First-principles data

PBE gives CdZnS2 (P-4m2, No. 115) (-3% (001) biaxial strain) a static dielectric constant of 9.8.
PBEsol predicts that SnSi3O8 (Cmmm, No. 65) (+1.2% uniaxial deformation along [100]) has a static dielectric constant of 13.9.
Experimentally, Hf0.5Zr0.5O2 (orthorhombic Pca2_1 (ferroelectric), Pca21) has a static permittivity of 32 (film, 10 nm, 300 K, capacitance-electric field measurement). PBE gives ZrHfO4 (I-4m2, No. 119) a static dielectric constant of 15.0.
In the lab, MgO (phase not stated) shows a static permittivity of 9.65 (298 K, at 100 Hz). r²SCAN predicts that h-MgO (P6_3/mmc, No. 194) has a static dielectric constant of 6.9.
PBEsol predicts that InAlN2 (P3m1, No. 156) (remark: doubtful) has a static dielectric constant of 11.0.
PBEsol gives NaCO2 (P21/c) (+1% uniaxial strain along [010], other dimensions held) a static dielectric constant of 6.0.
PBE predicts that Ga3AlN4 (P3m1, No. 156) (-1.5% uniaxial deformation along [0001]) has a static dielectric constant of 10.1.
In the lab, unstrained TiO2 (rutile, P42/mnm) shows a static permittivity of 100 (ceramic). LDA gives TiO2 (P42/mnm) (on the lattice of GeO2) a static dielectric constant of 72.9.
PBE predicts that Ca3AsSb (Pmm2, No. 25) (+1% (001) biaxial strain) (remark: doubtful) has a static dielectric constant of 11.4.
PBEsol gives MgZnO2 (P4/mmm, No. 123) (biaxially strained by +3% in the (001) plane, cell otherwise fixed) a static dielectric constant of 24.6.
PBE+D3(BJ) gives AlCl3 (C2/m, No. 12) (-2% (001) biaxial strain) a static dielectric constant of 5.4.
PBE+D3(BJ) gives H4MgZnO4 (C2/m) (on the lattice of H4MgCdO4) a static dielectric constant of 9.6.
PBEsol gives YGaP2 (P3m1, No. 156) (remark: doubtful) a static dielectric constant of 14.5.
When unstrained BaCl2 (Pnma) is measured, the static permittivity is 11.4 (298 K, at 60 MHz). PBEsol gives BaCl2 (Pnma, No. 62) (-1.2% (001) biaxial strain) a static dielectric constant of 9.9.
PBEsol gives K4CdP2 (R-3m, No. 166) (remark: doubtful) a static dielectric constant of 8.5.
PBEsol predicts that Ga2PAs (P-4m2, No. 115) (biaxially strained by +1% in the (100) plane, cell otherwise fixed) (remark: doubtful) has a static dielectric constant of 14.5.
PBEsol gives ScAlO3 (C2/m, No. 12) (-1.6% (001) biaxial strain) a static dielectric constant of 11.6.
PBEsol predicts that Mg4TiSiO8 (F-43m, No. 216) has a static dielectric constant of 8.9.
Experimentally, AlN (P63mc) has a static permittivity of 8.9. PBEsol gives AlN (P6_3/mmc, No. 194) (initially NiAs-type) a static dielectric constant of 18.1.
PBEsol predicts that SrHF (F-43m, No. 216) has a static dielectric constant of 8.1.
PBE gives Ga5AlN6 (P3m1) (-2.4% biaxial strain in the (10-10) plane) a static dielectric constant of 10.0.
PBEsol gives xenotime-type LuPO4 a static dielectric constant of 9.0.
PBE gives Y2ScInN4 (C2/m, No. 12) (biaxially strained by +2% in the (100) plane, cell otherwise fixed) a static dielectric constant of 78.4.
PBEsol gives Ba2TiPbO6 (Fm-3m, No. 225) a static dielectric constant of 45.0.
PBEsol predicts that HfGe2SiO8 (Cmmm) has a static dielectric constant of 28.0.
PBEsol gives Ba2PCl (R-3m, No. 166) (+3% (10-10) biaxial strain) (remark: doubtful) a static dielectric constant of 19.1.
r²SCAN predicts that vacancy-ordered double perovskite Cs2TeCl6 (Fm-3m, No. 225) (-2% (001) biaxial strain) has a static dielectric constant of 6.6.
Experimentally, unstrained SrHfO3 (orthorhombic perovskite, Pnma) has a static permittivity of 26.2 (300 K, parallel-plate capacitance). PBE gives tetragonal SrHfO3 (I4/mcm, No. 140) (+2.25% uniaxial deformation along [100]) a static dielectric constant of 49.5.
In experiments on unstrained ZnO (P63mc), the static permittivity is 8.8 (298 K). PBE gives body-centered tetragonal ZnO (biaxially strained by +1% in the (001) plane, cell otherwise fixed) (remark: doubtful) a static dielectric constant of 10.6.
PBE gives GaAl2P3 (P3m1) a static dielectric constant of 11.2.
LDA gives CaFCl (P4/nmm) (+1.5% biaxial strain in the (001) plane) a static dielectric constant of 10.0.
Experimentally, unstrained HfSiO4 (I41/amd) has a static permittivity of 9.71 (powder, LCR meter at 1 MHz). PBEsol gives HfSiO4 (P-6m2, No. 187) (biaxially strained by +2% in the (10-10) plane, cell otherwise fixed) a static dielectric constant of 4.0.